Formula	Symmetry	System	Theory	Remark	Result	measured
α-Ga	-	neutral monovacancy, 32-site supercell, all Δμ = 0 relative to the elemental phases	DFT (PBE)	doubtful	energy of formation 0.65 eV	-
CrBr2	C2/m	sheet, 4 layers	r²SCAN+rVV10	not the ground state	CBM depth below vacuum 4.45 eV	-
Si2TaTi	P-6m2	gallium at the silicon position, 1 in every 18 substituted	r2SCAN meta-GGA	-	average DOS within approximately ±0.4 eV of the Fermi level 0.461 states/eV per atom	-
ordered Cd0.5Zn0.5GeO3	R3	-	DFT (PBE)	-	electron effective mass 0.22 m₀	-
Pt3Se10Ti2	P-3m1	neutral titanium monovacancy, 45-atom host supercell	PBE+D3(BJ)	-	mean outward NN displacement Δr around the defect -0.047 Å; maximum atomic displacement in the host lattice 0.232 Å	-
CTa	P63/mmc	(11-20) surface, 7.4-Å-thick slab	PET-MAD-S 1.6 (machine-learned potential)	-	surface energy 2.69 J/m2	CTa (phase not stated): mean surface energy 1.29 J/m² (1373 K)
NTa	P-62m	(10-10) surface, 15.0-Å-thick slab	MACE-MPA-0 (machine-learned potential)	-	surface energy 2.67 J/m2	-
Sb2Se2Te	R3m	freestanding sheet, 2-layer	HSE06@PBE	doubtful	ionization potential (IP) 4.61 eV	-
AgGaSeTe	P3m1	(11-20) surface, 5.8 Å film	DFT (PBEsol)	-	surface energy 0.00 J/m2	-
Sr2TiNbO6	I4/m	-	DFT (PBEsol)	-	volume per atom 12.4 Å³ per atom	-
hexagonal diamond Si	P63/mmc	-	PW91	-	volume per atom 20.9 Å³ per atom	Si (Fd-3m): volume 20.02 Å³/atom (diffraction)
Cu3Au-type Ni3Pt	-	(111) surface, 4.2-Å-thick slab	PW91	doubtful	total magnetic moment per atom 0.66 μ_B/atom	-
AuCuHf4	C2/m	(100) surface, 22.9-Å-thick slab	revPBE	-	computed electronic band gap 0.00 eV	-
EuRh2As2	I4/mmm	-	r2SCAN meta-GGA	-	total magnetic moment per atom 1.43 μ_B/atom	-
Ge2BiSbSe5	Cm	-	DFT (PBE)	-	E_f -0.25 eV atom⁻¹	-
rock-salt AgCl	Fm-3m	(001) surface, 22.2 Å film	DFT-LDA	-	ionization potential (IP) 5.73 eV	AgCl (Fm-3m): ionisation energy 7.55 eV (UPS)